Calculated properties

1. hexagonal antiperovskite Ba₃NSb (P6₃/mmc, #194): HSE06 calculated band gap 1.49 eV
2. BiSbTe₃ (R3m, #160), two-dimensional crystal, 3-layer slab: PBE+D3(BJ) calculated band gap 0.33 eV
3. Y2ScInGa2N6 (Cm): r²SCAN calculated band gap 1.79 eV
4. A-type Y2O3 (P-3m1), (0001) surface, 5.8 Å film: r²SCAN calculated band gap 4.59 eV; vs measured: bulk Y2O3 (cubic, Ia-3): band gap 5.6 eV
5. TaMoSe₄, two-dimensional crystal: WC calculated band gap 0.00 eV
6. PdSeS (Pca2₁, #29), (010) slab, thickness t = 11.4 Å: HSE06 (remark: doubtful: the step to a band edge, which was taken from another method's bands, may not hold here) calculated band gap 0.31 eV; vs measured: bulk PdSeS (PdS2 type): band gap 0.65 eV
7. monoclinic ZrO₂, (001) slab, thickness t = 10.4 Å: HSE06@PBE calculated band gap 5.45 eV; vs measured: bulk ZrO2 (P21/c): band gap 5.5 eV
8. Ga₂AlP₃ (P3m1, #156), (112̄0) slab, thickness t = 3.9 Å: PBEsol calculated band gap 1.99 eV
9. SnGeSSe (Pmc2₁, #26), two-dimensional crystal, 2-layer slab: GLLB-SC calculated band gap 1.41 eV
10. MoSi2, (100) film, about 8 Å thick: r²SCAN calculated band gap 0.00 eV
11. Sb₂S₃ (Pnma, #62): PBE+D3(BJ) calculated band gap 1.20 eV; vs measured: band gap 1.78 eV (direct)
12. CaLi₂, thin (101̄0)-oriented layer, t ≈ 11 Å, outermost Ca atoms replaced with Sr: PBE calculated band gap 0.00 eV
13. SnGeO₄ (Cmmm, #65), (010) slab, thickness t = 9.8 Å: PBEsol calculated band gap 0.95 eV
14. zinc-blende ZnTe, (110) slab, thickness t = 19.7 Å: HSE06@PBE calculated band gap 2.19 eV; vs measured: bulk ZnTe (F-43m): band gap 2.3 eV (bulk)
15. ZrTiSi₂, thin (100)-oriented layer, thickness: approx. 10 Å, indexing: ordered cell, substitution: Ta for outermost Zr: PBEsol calculated band gap 0.00 eV
16. Ti2HfCN2 (Imm2): RPBE calculated band gap 0.00 eV
17. SiGe (R3m), (11-20) surface, 9.9 Å film, hydrogen-capped: HSE06@PBE calculated band gap 1.58 eV; vs measured: Si0.5Ge0.5 (alloy, amorphous): optical gap 1.45 eV (film, hydrogenated a-Si,Ge:H, about 50 at.% Ge, glow discharge, Tauc plot)
18. TaNb2N3 (P-62m), (10-10) surface, 13.4 Å film: PBE calculated band gap 0.00 eV
19. Si2SnGe (P31m): r²SCAN calculated band gap 0.46 eV
20. ZrTi₃O₈ (Cmmm, #65), (010) slab, thickness t = 10.0 Å: PBE0 calculated band gap 3.76 eV
21. Ga4AlP4As (R3m), (11-20) surface, 3.9 Å film: PBEsol calculated band gap 1.77 eV
22. Ca₂PbO₄ (Pbam, #55), (010) slab, thickness t = 14.9 Å: HSE06@PBE calculated band gap 2.68 eV; vs measured: Ca2PbO4 (Pbam): optical gap 2.94 eV (from a Tauc plot, at an unstated temperature, by diffuse reflectance, on a powder)
23. Sn₂GeSe₆ (C2/m, #12), two-dimensional crystal, 1L: PBEsol+D3(BJ) calculated band gap 0.31 eV
24. baddeleyite-type TaNO, (001) slab, thickness t = 10.3 Å: HSE06@PBE calculated band gap 3.13 eV; vs measured: bulk TaNO (P21/c): band gap 2.4 eV (powder, diffuse reflectance)